DFT results

With RPBE, we obtain for InAuO (P4/mmm) (remark: doubtful: the cell is unstable against strain in DFT) an elastic constant C11 of 61.82 GPa, an elastic constant C12 of 63.94 GPa, an elastic constant C13 of 64.87 GPa, an elastic constant C33 of 120.4 GPa and an elastic constant C44 of -1.87 GPa.
Calculations on GeMo3C3Sn (P3m1) with PET-OMat-S (machine-learned potential) yield an atomic volume of 15.7 Å³/atom.
Calculations on Ga4AlP5 (R3m) with LAK yield a directional harmonic mean hole mass ⟨1/mh*⟩⁻¹ of 0.282 m_e.
Calculations on RuPt2NiGe4 (Pm) (-4.5% uniaxial strain along [010]) with PBEsol yield an atomic volume of 15.0 Å³/atom.
With r2SCAN, we obtain for NbZrV2Si4 (Pmm2) (at 12 GPa) a longest Si bond length in the first coordination shell of 2.904 Å and a dilatation ΔV/V of -6.658 %.
With PBEsol, we obtain for ZnN2H4Te (P21) a me* of 0.42 m_e.
Calculations on MoReS4 (P-6m2) (at 2 GPa) with PBE+D3(BJ) yield a cell parameter a of 3.113 Å, a cell length c of 11.73 Å, a calculated density of 6.924 g/cc and a ⟨dNN⟩ of 2.393 Å.
Calculations on BAs (P63/mmc) (+4.5% uniaxial strain along [11-20], other dimensions held) with LDA (VWN) yield a theoretical Eg of 0.00 eV. Experiment gives unstrained BAs (cubic (zinc blende), F-43m) a band gap of 1.82 eV (single crystal, 300 K, UV-visible absorption).
Calculations on CuSn3O4 (P4mm) (-0.8% biaxial strain in the (001) plane) with r²SCAN+D3(BJ) yield a density of states within about 0.2 eV of the Fermi energy of 0.193 states/eV per atom, an E_strained − E_unstrained of 1.575 meV per atom and an average in-plane normal stress (+ tensile, − compressive) of -1.854 GPa.
With PBEsol, we obtain for CdZnSe2 (P63mc) (+1.5% biaxial strain in the (0001) plane) a cell parameter a of 4.192 Å, a cell length c of 13.52 Å, a calculated density of 5.421 g/cc, a ⟨dNN⟩ of 2.505 Å, a smallest first-neighbour distance of selenium of 2.445 Å and a longest Se bond length in the first coordination shell of 2.631 Å.
With PBEsol, we obtain for CuSbC2O6 (R-3) (at 1.5 GPa) a cell parameter a of 4.871 Å, a cell length c of 15.88 Å, a calculated density of 4.663 g/cc, a ⟨dNN⟩ of 1.487 Å, a smallest first-neighbour distance of antimony of 2.315 Å and a longest Sb bond length in the first coordination shell of 2.315 Å.
With PW91, we obtain for Sb2NAs (P-4m2) a density of states within about 0.2 eV of the Fermi energy of 0.262 states/eV per atom and an average band velocity magnitude at EF of 4.481 10⁵ m/s.